Calculated properties

According to DFT (PBEsol), cubic silicon pyrophosphate [Pa-3] (remark: the highest polar mode's) has a TO phonon at Γ of 1188 cm⁻¹. According to r2SCAN meta-GGA, hexagonal rhenium diboride has a transverse speed of sound of 4.80 km/s and a Debye temperature of 750 K. As measured, it has a Debye temperature of 738 K (polycrystal, 300 K, from elastic constants, resonant ultrasound spectroscopy). According to B3LYP, W5B21 [P63/m] has a formation energy of -0.18 eV/atom. According to PBE0, Hg7InS6Cl5 [P-1] (structure from r2SCAN with the rVV10 vdW correction) has a calculated band gap of 3.18 eV. Experimentally, Hg7InS6Cl5 (triclinic) has a band gap of 2.54 eV. According to revPBE+D3, baghdadite (Ca3ZrSi2O9) has an electronic permittivity of 3.29. At the revPBE level, pyrochlore yttrium dititanate shows a formation energy of -3.16 eV/atom. In the lab, Y2Ti2O7 (Fd-3m) shows a formation enthalpy of -3874 kJ/mol (298 K). At the DFT (PBEsol) level, NaCeP2Se6 [P21/c] shows a volume of 24.7 Å³/atom. As measured, it has a volume of 25.52 Å³/atom (293 K, diffraction). At the G0W0@HSE06 level, calcium iodide (CaI2) [P-3m1] (structure from r2SCAN with the rVV10 vdW correction) shows a calculated least direct gap of 6.40 eV. At the MS2 level, B1 lanthanum monosulfide shows a TO phonon at Γ of 262 cm⁻¹. According to revPBE, wurtzite zinc oxide [P63mc] has a highest phonon at Γ with LO-TO splitting of 509 cm⁻¹. In the lab, it shows a zone-centre LO phonon of 575 cm⁻¹ (wurtzite, single crystal, 298 K, A1, Raman scattering). At the HSE06 hybrid DFT level, D88 Zr5Si3 shows a Debye temperature of 495 K. In experiments on it, the Debye temperature is 434 K (calorimetric, low-temperature specific heat). At the rev-vdW-DF2 level, KEuGeS4 [P21] (remark: the same as without the splitting, since it is a metal in rev-vdW-DF2) shows a highest phonon at Γ with LO-TO splitting of 393 cm⁻¹.